Simulation summary

Crystal, Symmetry, System, Functional, Result, observed
Sr₃P₄, Cc, "Si_P (8-fold site), sublattice concentration 1/16", PBE0, calculated largest gap near E_F 1.387 eV; calculated energy of the lowest unoccupied state relative to the highest occupied state 1.387 eV; total spin moment m_s of the cell 1 μB; maximum site-projected spin moment 0.128 μB, -
GaAl₂N₃, Cm, "V_Al× (site 4 of 4), 36-atom simulation cell", HSE06@PBE, calculated largest gap near E_F 2.316 eV; calculated energy of the lowest unoccupied state relative to the highest occupied state 0.650 eV; total spin moment m_s of the cell 3 μB; maximum site-projected spin moment 0.247 μB, "GaAl2N3 (alloy, P63mc): band gap = 4.87 eV (film, optical transmittance and reflectance)"
ordered Ga₀.₄Al₀.₆As, Cm, -, PBEsol+D3(BJ), calculated largest gap near E_F 0.997 eV; calculated energy of the lowest unoccupied state relative to the highest occupied state 0.997 eV, -
rock-salt PbTe, -, "Sb_Te, sublattice concentration 1/16", PBEsol, calculated largest gap near E_F 0.388 eV; calculated energy of the lowest unoccupied state relative to the highest occupied state 0.000 eV, "undoped PbTe (cubic, Fm-3m): band gap = 0.29 eV (300 K)"
RbLaS₂, R3̄m, "Se_S, sublattice concentration 1/14", PBEsol, calculated largest gap near E_F 2.479 eV; calculated energy of the lowest unoccupied state relative to the highest occupied state 2.479 eV, "RbLaS2 (R-3m): band gap = 3.84 eV (doped, band edge in photoluminescence excitation)"
Cd2Zn3S5, Cm, -, HSE06@PBE, calculated largest gap near E_F 2.486 eV; calculated energy of the lowest unoccupied state relative to the highest occupied state 2.486 eV, -
ordered Ge₂.₅Si₀.₅N₄, I4̄, "V_Ge× (site 1 of 2), 28-atom simulation cell", AM05, calculated largest gap near E_F 1.286 eV; calculated energy of the lowest unoccupied state relative to the highest occupied state 0.000 eV, -
ordered Al₀.₅Ga₀.₅N, P3m1, "N_Al×, 36-atom simulation cell", PBE, calculated largest gap near E_F 1.071 eV; calculated energy of the lowest unoccupied state relative to the highest occupied state 1.071 eV, -
WMoS₂Se₂, P6̄m2, "V_S×, 24-atom simulation cell", PBE+D3(BJ), calculated largest gap near E_F 0.269 eV; calculated energy of the lowest unoccupied state relative to the highest occupied state 0.269 eV, "WMoS2Se2 (alloy, P63/mmc): optical gap = 1.74 eV (nanostructure, UV-Vis absorbance)"
WMoS₃Se, P3m1, -, PBE+D3(BJ), calculated largest gap near E_F 0.742 eV; calculated energy of the lowest unoccupied state relative to the highest occupied state 0.742 eV, -
Ba2YInTe5, P21, -, r2SCAN, calculated largest gap near E_F 1.110 eV; calculated energy of the lowest unoccupied state relative to the highest occupied state 1.110 eV, "Ba2YInTe5 (Cmc21): band gap = 1.36 eV (powder, diffuse reflectance)"
ordered In₀.₅Ga₀.₅P, Pmn2₁, "Zn_Ga, sublattice concentration 1/8", r2SCAN+rVV10, calculated largest gap near E_F 1.472 eV; calculated energy of the lowest unoccupied state relative to the highest occupied state 0.000 eV, "undoped In0.5Ga0.5P (alloy, F-43m): band gap = 1.9 eV (295 K)"
BaSrTiZrO₆, F4̄3m, "Bi_Ti, sublattice concentration 1/4", PBE, calculated largest gap near E_F 1.039 eV; calculated energy of the lowest unoccupied state relative to the highest occupied state 0.000 eV, -
Ba₄In₂S₅Te₂, P4/mbm, "V_In×, 26-atom simulation cell", LDA, calculated largest gap near E_F 1.464 eV; calculated energy of the lowest unoccupied state relative to the highest occupied state 0.000 eV, -
Ta₂O₅, Pbam, "N_O (site 1 of 3), sublattice concentration 1/20", PBEsol, calculated largest gap near E_F 1.508 eV; calculated energy of the lowest unoccupied state relative to the highest occupied state 1.037 eV, Ta2O5 (phase not stated): band gap = 4.0 eV (n-type)
ordered Sn₀.₂Si₀.₈C, R3m, "B_C (site 1 of 5), with 6.67% boron", PBEsol, calculated largest gap near E_F 0.340 eV; calculated energy of the lowest unoccupied state relative to the highest occupied state 0.000 eV, -